DFT results

According to r2SCAN, the (02-21) surface of KNa11Al4F24 (R3) (remark: perhaps lowered by a distortion) has a surface energy of 0.5 J/m².
According to r2SCAN, Au5ZnSi (P4/mmm) has a net moment of 0.0 μB per atom.
At the phonons at Γ and the response to a field (r²SCAN) level, TiNiSi (#216) (temperature: 300, bands: hse06, carriers: holes, doping: 19) shows a static permittivity, as AMSET was given it of 25.9 and a polar phonon's effective energy of 44 meV.
According to HSE06, KBiTi2O6 (R3) has a computed least direct gap of 4.14 eV. When K0.5Bi0.5TiO3 (alloy, P4mm) is measured, the optical gap is 3.01 eV (ceramic, direct, (αhν)^2 plot, UV-visible Tauc plot).
At the G0W0@r²SCAN level, rhombohedral BaBiO3 (#148) shows a computed least direct gap by G0W0, before the exciton of 1.83 eV.
At the r2SCAN level, HgZn2Sb3 (#14) shows a free path beyond which half of the heat is carried at 300 K by the Boltzmann equation in r2SCAN of 28.4 nm and a share of the heat-carrying phonons' scattering that is by four-phonon collisions at 300 K by the Boltzmann equation in r2SCAN of 23.7 %.
At the r2SCAN level, PaTa2B3O12 (Fddd) shows an energy of formation of -3.0 eV per atom.
According to r2SCAN, Re2RuOs (#187) has a density of 19.40 g/cm³, an energy above competing phases of 17 meV/atom, a cohesive energy of 7.46 eV/atom and a states at Fermi level of 0.66 per eV per atom.
At the isotropic Eliashberg theory in r²SCAN level, YB (#194) (spin-orbit: if heavy) shows a superconducting temperature by isotropic Eliashberg theory in r2SCAN, with any correction for spin-orbit coupling of 3.8 K.
At the PBEsol level, SrCaN (#160) shows a resistivity at 300 K of a square wire 8 nm wide of 28.8 μΩ cm.
According to r2SCAN, AcMg2Ag4 (#139) has a volume of 22 Å³ per atom.
At the GW (G0W0@r²SCAN) level, NiAs-type MgTe (start: r²SCAN) shows a computed band gap of 2.1 eV. Measurements on MgTe (F-43m) find a band gap of 3.6 eV.
According to HSE06, CsSn3SiB7N7F11 (#1) has a static permittivity of 8.
At the r2SCAN level, Gd2AsO2 (#64) shows a volume of 20 Å³ per atom.
According to G0W0 with spin-orbit coupling, ordered CdGe0.5Si0.5As2 (#82) has a computed band gap of 1.0 eV.
According to r2SCAN, the (110) surface of ZnBeSiTe4 (I-4) has a surface energy of 0.4 J/m².
According to r2SCAN, Sc2Fe (#2) has a volume of 20 Å³ per atom.
According to r2SCAN, Bi3Ir8Sb5Se6S2 (#1) has a volume of 20 Å³ per atom.
At the r²SCAN+rVV10 level, ZnIn2NF5 (Pmn21) shows a shear modulus of 28 GPa and a Young's modulus of 74 GPa.
According to r²SCAN+rVV10, the (112) surface of CdZnBr4 (I41cd) has a surface energy of 0.2 J/m².
At the PBEsol level, the (0001) surface of Sc3B3N (P-3m1) shows a work function of 4.1 eV.
At the r2SCAN level, the (111) surface plane of CuAuBe2 (#225) shows a work function of 4.4 eV.
According to r2SCAN, the (101) surface plane of CaTiPd2Bi2 (#122) has a surface energy of 1.0 J/m².
At the r2SCAN level, Fe3Ir (Fm-3m) shows a largest atomic moment of 3.08 μB, a magnetisation of 2.20 T, a size of the spin polarisation at Fermi level of 18 % and a lead of parallel spins over the best other order of 177 meV per magnetic atom.